HISS run on Sr6PdZn (P-31c) finished: density of electronic states g(E) within roughly 0.4 eV on either side of the Fermi level = 0.761 states/eV per atom
HSE run on BeZnS2 (Pna21), (100) surface, 15.5 Å film finished: EA = 2.54 eV
HSE12s run on orthorhombic Ti5Si2Bi (Fmmm), Pb(Si), substitution level 1/8 (remark: doubtful: the cell isn't fully relaxed) finished: density of electronic states g(E) within roughly 0.4 eV on either side of the Fermi level = 0.693 states/eV per atom
LDA run on tetragonal yttrium bismuth telluride Y4BiTe3(100) slab (I4/mmm), 15.3 Å slab finished: density of electronic states g(E) within roughly 0.2 eV on either side of the Fermi level = 0.498 states/eV per atom
HSE06+D3 run on Bi2Sb2Se3Te3 (P2/m) finished: a = 7.231 Å, cell length b = 4.186 Å, c-axis lattice parameter = 10.39 Å, density = 6.933 g/cm3, average nearest-neighbour interatomic distance = 2.900 Å, conventional-cell β = 102.6 deg
HSE run on tetragonal intermetallic TaMo (P4mm) finished: density of electronic states g(E) within roughly 0.2 eV on either side of the Fermi level = 0.552 states/eV per atom
r2SCAN+rVV10 run on rhombohedral lanthanum yttrium sulfide La3Y5S8 (R-3m) finished: density of electronic states g(E) within roughly 0.4 eV on either side of the Fermi level = 0.476 states/eV per atom
r²SCAN run on orthorhombic ordered Sc7Hf0.5Ti0.5 (Amm2), neutral Ti(i), 32 atoms per supercell finished: maximum atomic displacement in the host lattice = 0.577 Å
r²SCAN run on orthorhombic intermetallic Ta4W3Ru (Pmmm) finished: density of electronic states g(E) within roughly 0.4 eV on either side of the Fermi level = 0.472 states/eV per atom
r²SCAN run on trigonal intermetallic CaMgCu (P31m), Pt(Cu) (next to 3 Ca and 6 Mg), substitution level 1/18 finished: substitution energy = -2.30 eV
PBEsol+SOC run on orthorhombic intermetallic Zr6FeCo5 (Cmmm) finished: density of electronic states g(E) within roughly 0.4 eV on either side of the Fermi level = 0.925 states/eV per atom, max. atomic spin moment m_s = 1.003 Bohr magnetons, max. abs. orbital moment on a single atom = 0.055 Bohr magnetons
HSE run on Ga4BNP4 (Cm), (010) surface, 5.4 Å film finished: surface energy = 0.78 J m-2
HISS run on Sn3Pt2S10 (C2/m), sheet, 1 layer finished: theoretical band gap = 2.93 eV
HSEsol run on tetragonal ordered LaCd0.5Zn0.5AsO (P-4m2) finished: theoretical largest eigenvalue gap in the neighborhood of the Fermi level = 1.605 eV, theoretical HOMO-LUMO gap = 1.605 eV
r²SCAN run on monoclinic bismuth orthoborate (P21/c) finished: E_form = -1.98 eV atom⁻¹
r²SCAN run on Mn6Co5Ge (Cmmm), (010) surface, 12.1 Å film finished: surface energy = 2.47 J m-2
N12 run on tetragonal potassium carbide KC (I41/acd), B(C), substitution level 1/16 finished: net spin magnetization integrated over the cell = 1 Bohr magnetons, max. atomic spin moment m_s = 0.333 Bohr magnetons
LDA run on Ti2CF2, two-dimensional structure finished: work function = 5.00 eV
MACE-MPA-0 (machine-learned potential) run on hexagonal ordered Hf0.5Zr0.5N(11-20) slab (P-6m2), 7.9 Å slab finished: surface energy = 2.18 J m-2
GGA-PBEsol run on Rb2PdCl4F2 (C2/m), Ba substituting for Rb, 1 in 8 (remark: doubtful: the moment doesn't fit the electron count, so bands are partly filled on this k-mesh) finished: theoretical largest eigenvalue gap in the neighborhood of the Fermi level = 1.207 eV, theoretical HOMO-LUMO gap = 0.000 eV
HSE run on rhombohedral lithium platinum oxide Li8PtO6 (R-3), Mn(Li) (12-fold site), 6.25% Mn doping finished: theoretical largest eigenvalue gap in the neighborhood of the Fermi level = 3.175 eV, theoretical HOMO-LUMO gap = 3.175 eV, net spin magnetization integrated over the cell = 4 Bohr magnetons, max. atomic spin moment m_s = 3.373 Bohr magnetons
r²SCAN run on Ta3W2Ru (P4/mmm), (101) surface, 12.1 Å film finished: work function = 3.81 eV
AM05 run on PtZn3 (C2/m), neutral Pt-on-Zn antisite (site 3 of 3), 32-atom cell, Pt-rich (remark: doubtful: it includes the strain energy of another functional's geometry) finished: formation energy E_f = -1.05 eV
HISS run on monoclinic Pb2HgS2I2(010) slab (C2/m), 8.9 Å slab finished: theoretical band gap = 3.33 eV
SevenNet-0 (machine-learned potential) run on C54 titanium digermanide(010) slab, 6.4 Å slab finished: surface energy = 0.82 J m-2
rVV10 run on As2Te3 (P-1), Br substituting for Te (6-fold site), 1 in 21 finished: substitution energy = -0.86 eV
HSE run on tetragonal Sr2CoGe2O7 (P-421m) finished: a = 8.183 Å, c-axis lattice parameter = 5.347 Å; vs lab value: a = 8.169, c = 5.325 Å (295 K, powder XRD)
HISS run on rhombohedral CaYSeS(11-20) slab (R3m), 4.0 Å slab finished: density of electronic states g(E) within roughly 0.2 eV on either side of the Fermi level = 0.600 states/eV per atom
r2SCAN+D3(BJ) run on orthorhombic intermetallic Au2ZnAl2(010) slab (Pmmn), 6.5 Å slab finished: theoretical band gap = 0.00 eV
PET-OMat-S (machine-learned potential) run on monoclinic ordered Hf0.5Ti0.5NbCoSi2 (Cm) finished: G_Hill = 92.54 GPa, E_Hill = 237.0 GPa, highest Γ-point phonon frequency of the simulation cell = 460.2 cm⁻¹, mixing energy relative to HfNbCoSi2 and TiNbCoSi2 in the C2/m structure = 4.754 meV/atom, Hill-averaged Poisson ratio = 0.280, polycrystalline longitudinal sound velocity = 6.423 km s⁻¹
MACE-MPA-0 (machine-learned potential) run on tetragonal intermetallic Ca4Ni3Bi8 (P-4m2), neutral V(Ni) (site 3 of 3), 30 atoms per supercell, pure elements as reference finished: formation energy E_f = 0.49 eV
r²SCAN run on cubic intermetallic HfCo2Al (Fm-3m), Zr(Hf), substitution level 1/8 finished: density of electronic states g(E) within roughly 0.4 eV on either side of the Fermi level = 0.367 states/eV per atom, DOS spin polarization near E_F = 70.62 %, net spin magnetization integrated over the cell = 8 Bohr magnetons, max. atomic spin moment m_s = 0.777 Bohr magnetons